DFT results

| Formula | Space group | Case | Method | Remark | Result | measured |
|---|---|---|---|---|---|---|
| TaZrC2 | P-3m1, No. 164 | - | r²SCAN+SOC | - | volume 12.0 Å³ per atom | - |
| ZnCuAgY | F-43m, No. 216 | - | r²SCAN | - | formation energy -0.18 eV per atom | - |
| Zn5CdSe4Te2 | P31m, No. 157 | - | r²SCAN | - | mean electron effective mass 0.12 electron masses | - |
| SrNa2Se2 | P-3m1, No. 164 | ε_biax = +1% in the (11-20) plane | r²SCAN0 | - | theoretical smallest direct gap 4.298 eV | - |
| Ba2Zn2GeSn | P-6m2, No. 187 | - | r²SCAN | - | formation energy -0.60 eV per atom | - |
| Ge | C2/m, No. 12 | - | LDA | - | theoretical band gap 0.00 eV | - |
| Cu4ScGd | Pnnm, No. 58 | - | GGA-PBEsol | - | volume 16.2 Å³ per atom | - |
| ZnSe | P42/mnm | +1.5% biaxial strain in the (100) plane | GGA-PBEsol | - | volume 23.7 Å³ per atom | unstrained ZnSe (F-43m): volume 22.76 Å³/atom (diffraction) |
| LaZnGe | P63/mmc | - | OFR2 | - | density of states within about 0.2 eV of the Fermi level 0.652 states/eV per atom | - |
| CaLa3Pt2Si2 | Pm | - | HSE | - | theoretical band gap 0.00 eV | - |
| CrSrO4 | Pnma, No. 62 | - | r²SCANh | - | onset of strong absorption (10 per μm) 3.759 eV; reflectance at 589 nm 14.31 %; refractive index at 589 nm 2.217; extinction coefficient at 589 nm 0.000; refractive index at 193 nm 2.051; extinction coefficient at 193 nm 1.166 | CrSrO4 (P21/c): refractive index 2.01 |
| CaTiN2 | P3m1 | - | HSE | - | theoretical band gap 2.59 eV | - |
| Ta2Co3NiSi6 | R3m | at 9 GPa | GGA-PBEsol | - | density of states within about 0.4 eV of the Fermi level 0.353 states/eV per atom | - |
| HfTl2MgTe4 | P4/nbm, No. 125 | - | PET-OMAD-S (machine-learned potential) | - | volume 31.4 Å³ per atom | - |
| SnPbS2 | Amm2, No. 38 | - | r²SCAN | - | mean electron effective mass 0.22 electron masses | - |
| SnHf2S5Te | P3m1, No. 156 | +4.5% biaxial strain in (0001), no Poisson relaxation | rev-vdW-DF2 | - | density of states within about 0.2 eV of the Fermi level 0.093 states/eV per atom; energy relative to the unstrained cell 36.55 meV/atom; mean in-plane stress, positive in tension 5.332 GPa | - |
| MoO3 | Cmcm, No. 63 | ε_biax = +0.8% in the (100) plane | TASK | - | theoretical smallest direct gap 1.436 eV | MoO3 (orthorhombic alpha-MoO3, Pnma): smallest direct gap 3.2 eV (nanostructure, diffuse reflectance spectroscopy) |
| TiS3 | P21/m | +3.6% shear strain between [100] and [010] | rev-vdW-DF2 | - | energy relative to the unstrained cell 2.307 meV/atom; shear stress 1.142 GPa | - |
| YZnSn | P63/mmc | +1% biaxial strain in the (0001) plane | LDA | - | density of states within about 0.2 eV of the Fermi level 0.495 states/eV per atom | - |
| MgAg2TeSe4 | P2/m | - | HSE | - | theoretical band gap 0.00 eV | - |
| Al5Ga2P4As3 | R3m, No. 160 | ε_biax = +1.5% in the (10-10) plane | HSE | - | theoretical smallest direct gap 2.375 eV; energy relative to the unstrained cell 5.011 meV/atom; mean in-plane stress, positive in tension 2.513 GPa | - |
| Zn2Cd2SSe3 | R3m, No. 160 | - | r²SCAN | - | hole mass (harmonic mean over directions) 0.323 m_e | - |
| HgMgS2 | P3m1, No. 156 | - | PET-MAD-S 1.6 (machine-learned potential) | - | elastic constant C44 14.22 GPa; Poisson's ratio (Hill average) 0.368; longitudinal speed of sound in a polycrystal 3.968 km/s; transverse speed of sound in a polycrystal 1.815 km/s; elastic Debye temperature 209.9 K | - |
| PdCu2Cr | Fm-3m, No. 225 | - | PET-OMat-S (machine-learned potential) | not the ground state | volume 13.8 Å³ per atom | - |
| MgPd2O3 | C2/m | - | GGA-PBEsol | - | density of states within about 0.4 eV of the Fermi level 0.388 states/eV per atom | - |
| HgMn2Zn2STe4 | P1 | - | r²SCAN | - | net magnetic moment 1.00 μB per atom | - |
| Ga2Gd | P6/mmm, No. 191 | uniaxial strain ∥ [1-100]: +1% | GGA-PBEsol | - | lattice constant a 4.217 Å; lattice constant c 4.056 Å; density 7.933 g/cm³; mean distance to the nearest neighbour 2.668 Å; shortest distance from Ga to its first shell of neighbours 2.425 Å; longest distance from Ga to its first shell of neighbours 2.434 Å | unstrained Ga2Gd (AlB2 type, P6/mmm): a = 4.223, c = 4.137 Å |
| Sn4Pb2Se5Te | P3m1, No. 156 | - | HSE | - | theoretical band gap 0.37 eV | - |
| CoMn3 | P-4m2, No. 115 | - | MACE-MPA-0 (machine-learned potential) | - | elastic Debye temperature 514.7 K | - |
| InFe6Sb | P4/mmm, No. 123 | ε_biax = +2.4% in the (001) plane | PET-OMat-S (machine-learned potential) | - | volume 13.9 Å³ per atom | - |
| PtSnMoS6 | P3m1, No. 156 | - | LDA | - | density of states within about 0.2 eV of the Fermi level 0.189 states/eV per atom | - |
| MnVCaP2 | I-4m2, No. 119 | - | rVV10 | doubtful: it relaxed to a cell whose proportions differ from the given one's by over 8% | formation energy -0.76 eV per atom | - |